PET-MAD-S 1.6 (machine-learned potential) predicts that O8 Si1 Zr3 (P4/mmm, No. 123) (at a pressure of 4.5 GPa) has a volume per atom of 10.1 Å³ per atom.
DFT (PBE) predicts that Ag2 Sr1 (Imma, No. 74) (biaxially strained by +2% in the (001) plane) has a maximum distance from Sr to its first-shell neighbors of 4.240 Å and a lattice strain Δd/d0 of the (001) planes of -1.814 %.
DFT (PBEsol) gives PbFCl-type BaFI (uniaxial [100] strain of -0.8%) a static k value of 9.7. When unstrained BaFI (P4/nmm) is measured, the static permittivity is 8.8.
SevenNet-l3i5 (machine-learned potential) predicts that B2 YZn (Pm-3m, No. 221) has a ΔEf of -0.38 eV atom⁻¹. Experimentally, it has a formation enthalpy of -89.7 kJ/mol (give or take 0.023, extrapolated from higher temperatures, at 298 K, from the vapour pressure of zinc).
revPBE+D3(BJ) gives Al6 In1 (C2/m, No. 12) (remark: doubtful: the k-mesh, or the interpolation on it, may be too coarse) a density of states within about 0.2 eV of the Fermi energy of 0.394 states/eV per atom.
SevenNet-0 (machine-learned potential) predicts that Cd2SSe (R3m) has a C44 of 12.48 GPa.
DFT (PBEsol) predicts that a sheet of Ga1 Ge1 Sb1 Te4 (in-plane εxx = εyy = +1.2%) (remark: doubtful: the gap is so narrow that the bands may be crossed or inverted) has a computed smallest direct gap of 0.402 eV.
MS2 predicts that Co1 Fe9 Pd1 Pt1 (Pm, No. 6) has a net magnetic moment μ of 2.28 μ_B/atom.
PBE+D3(BJ) predicts that I2 S1 Sb2 Se1 (Pmn2_1, No. 31) (remark: doubtful: the k-points may have missed a band edge, or a crossing of bands) has an electron effective mass m* of 0.33 mₑ.
LAK gives L10 NiFe (P4/mmm) (-1.5% uniaxial strain along [001]) a density of states within about 0.2 eV of the Fermi energy of 0.617 states/eV per atom, an average vF of 4.917 10⁵ m/s, a spin polarization around the Fermi energy of -60.79 % and a largest local spin magnetic moment μ_spin of 3.024 μB. Experimentally, unstrained NiFe (alloy, Fm-3m) has an ordered moment of 2.6 μB (for Fe, neutron diffuse scattering).
DFT (PBE) gives Hf3 N7 Ti4 (R-3m, No. 166) (biaxially strained by +1.6% in the (0001) plane) a cell length a of 3.152 Å, a lattice constant c of 52.34 Å, a mass per unit volume of 9.127 g/cm3, a ⟨dNN⟩ of 2.198 Å, a smallest first-neighbour distance of titanium of 2.160 Å and a maximum distance from Ti to its first-shell neighbors of 2.203 Å.
PBE+D3(BJ) gives Pt1 Se1 Te1 (P3m1, No. 156) a density of states within about 0.2 eV of the Fermi energy of 0.340 states/eV per atom and an average vF of 5.410 10⁵ m/s.
DFT (r2SCAN) gives Hf2 N2 O1 (Cc, No. 9) a mass per unit volume of 10.72 g/cm3, a ⟨dNN⟩ of 2.046 Å, a cell length a of 9.321 Å, a cell parameter along the b axis of 5.488 Å, a lattice constant c of 5.814 Å and an interaxial angle β in the conventional cell of 123.3 °.
LDA+U gives Ba1 Fe2 O6 Sn1 (P4/mmm, No. 123) (at a pressure of 1.5 GPa) a net magnetic moment μ of 0.81 μ_B/atom.
DFT (PBE) predicts that Ge2 Mn9 Sr1 (I4_1/amd, No. 141) has a ΔEf of 0.15 eV atom⁻¹.
GFN1-xTB (tight binding) predicts that B1 PbSe (biaxially strained by +0.5% in the (111) plane) has an E_strain of 0.347 meV per atom and an avg. in-plane stress (+ = tension) of 0.436 GPa.
DFT (LDA) gives Mo1 Ti1 (Cmmm, No. 65) (uniaxial [010] strain of +1%) a volume per atom of 15.2 Å³ per atom.
DFT (r2SCAN) predicts that ordered W0.25Mo0.75N (C2/m, No. 12) (uniaxial [010] strain of +1.5%) has a cell length a of 12.37 Å, a cell parameter along the b axis of 2.896 Å, a lattice constant c of 4.933 Å, a mass per unit volume of 10.80 g/cm3, a ⟨dNN⟩ of 2.163 Å and a smallest first-neighbour distance of nitrogen of 2.151 Å.
SevenNet-0 (machine-learned potential) gives Sr3Zr2TiO9 (Cmmm) a lowest optical phonon frequency at Γ (imaginary shown as negative) of -221.1 cm^-1.
DFT (PBE) predicts that InGaY2N4 (P-42m) (+1.5% biaxial strain in the (100) plane) has a volume per atom of 16.2 Å³ per atom.
GFN1-xTB (tight binding) gives cubic InN (biaxially strained by -4.5% in the (001) plane) (remark: without LO-TO splitting) an ω_max(Γ) of 445 cm^-1. In the lab, InN (F-43m) shows a highest zone-centre phonon of 457 cm⁻¹ (film, Raman scattering).
DFT (PBE) predicts that In1 N3 Y2 (Immm, No. 71) has a volume per atom of 14.2 Å³ per atom.
rev-vdW-DF2 predicts that Cl1 Cr1 O1 (P2/c, No. 13) has a net magnetic moment μ of 0.00 μ_B/atom.
DFT (PBE) gives cubic BaZrO3 (Pm-3m) (+2% biaxial strain in the (111) plane) (remark: doubtful) a static k value of 124.0. In the lab, unstrained BaZrO3 (cubic perovskite, Pm-3m) shows a static permittivity of 43.